geikielite (MgO3Ti) by r2SCAN meta-GGA => V/N 10.2 Å³/atom [lab value: volume = 10.25 Å³/atom (diffraction)]
MoNb5 (No. 123) by r2SCAN+rVV10 => density ρ 8.92 g/cm³, E_compound − E_competing phases 6 meV per atom, cohesive energy (E_coh) 6.69 eV/atom, electronic density of states at the Fermi level N(EF) 1.09 per eV per atom
CdInPS (No. 160) by phonons at Γ and the response to a field (r2SCAN) => static dielectric constant εs (AMSET input) 11.0, ħω_po 37 meV
C4Nb3Ti (No. 65), wavelength: 555, thickness: 200 by DFT (PBEsol) => plasma energy (minimum over polarisation directions) 6.33 eV, intermediate principal plasma energy normalized to the largest 0.99, reflectance at 555 nm 37 %, −Re(ε)/Im(ε) at a wavelength of 555 nm 0.00, L* 67.3, CIELAB a* 3
ε-FeSi (No. 198) by r2SCAN meta-GGA => density ρ 6.35 g/cm³, cohesive energy (E_coh) 4.94 eV/atom, electronic density of states at the Fermi level N(EF) 0.328 per eV per atom [lab value: density = 6.1 g/cm³ (300 K)]
Al5Si (No. 65) by r2SCAN meta-GGA => superconducting gap variation across the Fermi surface (r2SCAN, SOC-corrected where applicable) 47 %, London magnetic penetration depth of the defect-free crystal (r2SCAN plus any SOC correction) 23 nm, r2SCAN superconducting coherence length in the clean limit, including any spin-orbit correction 271 nm, r2SCAN λ⟨ω²⟩ with spin-orbit correction where applied 436 meV², logarithmic average phonon frequency ω_log in r2SCAN, including any spin-orbit correction 22.1 meV
K2AgP (Cmcm) by HSE06 hybrid DFT => calculated band gap 1.83 eV
rutile O2Sn (No. 136) by r2SCAN meta-GGA => bulk modulus B0 207 GPa [lab value: bulk modulus = 212.3 GPa (adiabatic)]